Calculated properties

r²SCAN, for the best-conducting or the mean polarisation predicts that Th$_4$Be$_3$C$_5$ [Pmm2] has an energy of the lowest-lying plasmon mode for the most conducting or the mean polarization of 15.91 eV.
r2SCAN gives Ca$_2$Pd$_3$PtAs$_3$ [Imm2] a total magnetic moment per atom of 0.00 μB/atom.
r2SCAN predicts that YHf$_3$S$_6$ [C2/m] has a total magnetic moment per atom of 0.00 μB/atom.
r2SCAN predicts that Be$_2$VO$_3$F$_3$ [C2] has a ρ of 2.45 g/cm3, a decomposition energy (negative if stable) of 15 meV per atom and a cohesive energy of 5.63 eV per atom.
r²SCAN+rVV10 gives Li$_5$Al$_6$H$_2$F$_2$ [P$\bar{3}$m1] a ρ of 2.23 g/cm3, a decomposition energy (negative if stable) of 41 meV per atom, a cohesive energy of 3.43 eV per atom and a density of states at the Fermi level of 0.18 per eV per atom.
r2SCAN gives CuPS [Pnma] a total magnetic moment per atom of 0.00 μB/atom.
r²SCAN+rVV10 predicts that Cs$_2$AgAlP$_2$ [Ibam] has a heat of formation of -0.56 eV per atom.
DD-RSH-CAM with spin-orbit coupling gives ordered ZnGe$_{0.5}$Si$_{0.5}$As$_2$ [I$\bar{4}$] a calculated bandgap of 1.44 eV.
r²SCAN with independent particles and HSE06's gap, at long wavelengths gives anosovite-type Ta$_3$N$_5$ a long-wavelength birefringence in the independent-particle approximation of 0.079 and an independent-particle refractive index in the long-wavelength limit of 2.92.
r²SCAN+rVV10 predicts that perovskite BaZrS$_3$ has a ρ of 4.34 g/cm3, a decomposition energy (negative if stable) of -32 meV per atom and a cohesive energy of 5.65 eV per atom.
DD-r²SCANH with spin-orbit coupling predicts that RbLaCd$_3$Se$_5$ [P3m1] has an energy by which the lowest direct gap exceeds the band gap with the DD-r2SCANH functional of 0.00 eV.
HSE06 gives CuAlAsI [R3m] a calculated bandgap of 2.31 eV.
r²SCAN+rVV10 predicts that Na2AlBS4 [C2] has an ε(0) of 8.9.
HSE06 predicts that Hg$_3$TiGeF$_{10}$ [P2$_1$] has a calculated bandgap of 3.36 eV.
r2SCAN gives LiBaSn$_3$ [Pnma] a volume of 29.0 Å3/atom.
r2SCAN predicts that LiMoO$_2$ [P$\bar{1}$] has a volume of 9.2 Å3/atom.
vdW-DF-cx, at 0 K, by one route gives BiAsF$_6$ [R3] a P$_s$ of 24.3 μC cm⁻².
r²SCAN+rVV10 predicts that shandite-type Ni$_3$Sn$_2$S$_2$ has a heat of formation of -0.42 eV per atom.
r2SCAN predicts that Hg2O [P21/c] has a ρ of 11.33 g/cm3 and a cohesive energy of 1.50 eV per atom.
r2SCAN gives La$_2$NF [R$\bar{3}$m] a heat of formation of -2.25 eV per atom.
r²SCAN+rVV10 predicts that Rb$_2$TiSe$_3$ [Cmcm] has a volume of 31.4 Å3/atom.
r²SCAN+rVV10 predicts that Ra2SrI6 [I4/mmm] (remark: without LO-TO splitting) has a highest Γ-point phonon frequency of 111 1/cm.
r²SCAN+rVV10 gives ThCr2Si2-type BaRu$_2$As$_2$ a ρ of 7.69 g/cm3, a decomposition energy (negative if stable) of -146 meV per atom, a cohesive energy of 5.16 eV per atom and a density of states at the Fermi level of 0.33 per eV per atom.
r2SCAN gives MgPd$_2$Cu [Fm$\bar{3}$m] a heat of formation of -0.48 eV per atom.
r²SCAN+rVV10 with independent particles and HSE06's gap, where absorption reaches 1 per μm gives Rb$_2$Pd$_3$S$_4$ [Fmmm] (remark: by direct transitions alone, 0.15 eV above the indirect gap) an absorption onset (α = 1 μm⁻¹) of 2.30 eV.
r2SCAN gives BeMn$_2$Si$_2$O$_7$ [P$\bar{4}$2$_1$m] a ρ of 3.79 g/cm3, a decomposition energy (negative if stable) of 69 meV per atom and a cohesive energy of 5.89 eV per atom.
rev-vdW-DF2 gives CNOF$_5$ [Pm] a heat of formation of -1.38 eV per atom.
r2SCAN gives O3-NaRhO2 [R-3m] (temperature: 300, grain: 20) a fractional four-phonon contribution to the inverse lifetime of heat-carrying phonons at 300 K from Boltzmann transport theory at the r2SCAN level of 13 % and a phonon mean free path at 50% cumulative lattice thermal conductivity at 300 K (BTE, r2SCAN) of 76.1 nm.
HSE06 predicts that Ca3Ga2Ti3O12 [Ia-3d] has a calculated bandgap of 5.69 eV.
B3LYP predicts that Ruddlesden-Popper Sr$_2$SnO$_4$ [I4/mmm] has a calculated bandgap of 4.60 eV. As measured, Sr2SnO4 (Cmce) has an optical gap of 4.6 eV (roughly, at an unstated temperature, by optical absorption).
HSE06 gives TlTcO4 [Pnma] a calculated E$_g$ (direct) of 3.44 eV and a calculated E$_g$ (with SOC) of 3.27 eV.
r2SCAN predicts that YAg$_2$Tl [Fm$\bar{3}$m] has a ρ of 9.84 g/cm3, a cohesive energy of 3.25 eV per atom and a density of states at the Fermi level of 0.31 per eV per atom.